First-principles data

Within PBEsol+DMFT, CrB-type NbB is found to have a computed VBM–CBM gap of 0.00 eV. In experiments on it, the band gap is 0 eV (a metal, no gap). Within LDA, RbAuSe (space group No. 63) ((001)-plane biaxial strain: +2%, cell clamped out of plane) is found to have a computed VBM–CBM gap of 1.55 eV. NaCrSe2 (space group No. 164) (at 4.5 gigapascals) was studied in r2SCAN+SOC, where its computed VBM–CBM gap equals 0.97 eV. Within PBEsol, Pt5NiGe3 (space group No. 38) is found to have a computed VBM–CBM gap of 0.00 eV.